hybrid DFT (HSE06) run on Mg6SSe4Te in P3m1 finished: calculated band gap = 2.29 eV
DFT (LDA) run on Nb2Si3C3Sn2 in P3m1, at the lattice parameters of Ge2Si3C3Sn2 finished: calculated band gap = 0.00 eV
vdW-DF-cx run on RbAgO in I4/mmm finished: calculated band gap = 1.47 eV
hybrid DFT (HSE06) run on wurtzite InP in P63mc finished: calculated band gap = 1.54 eV; vs experiment: InP (P63mc): band gap 1.42 eV (nanostructure, 300 K, photoluminescence)
hybrid DFT (HSE06) run on S in P3121 finished: calculated band gap = 2.74 eV; vs experiment: S (orthorhombic, Fddd): band gap 2.6 eV
DFT-PBEsol run on zinc-blende SiGe, +0.75% equibiaxial strain in (001) finished: calculated band gap = 0.34 eV; vs experiment: Si0.5Ge0.5 (alloy, amorphous): optical gap 1.45 eV (film, hydrogenated a-Si,Ge:H, about 50 at.% Ge, glow discharge, Tauc plot)
PBE0@PBE run on Zn6S2SeTe3 in Cm finished: calculated band gap = 2.78 eV
DFT (r2SCAN) run on MoS2, freestanding sheet finished: calculated band gap = 1.91 eV
r2SCANh run on Mg3ZnO4 in R-3m, +1% strain applied along the [11-20] axis finished: calculated band gap = 4.69 eV
hybrid DFT (HSE06) run on BiSbSeTe2 in Cm (remark: doubtful: the step to a band edge, which was taken from another method's bands, may not hold here) finished: calculated band gap = 0.35 eV
DFT-PBEsol run on BaAl2SnO6 in I-42m finished: calculated band gap = 0.87 eV
DFT-PBE run on MoTe2, freestanding sheet, in-plane uniaxial ε = +1.5%, ⊥ shortest lattice translation finished: calculated band gap = 0.00 eV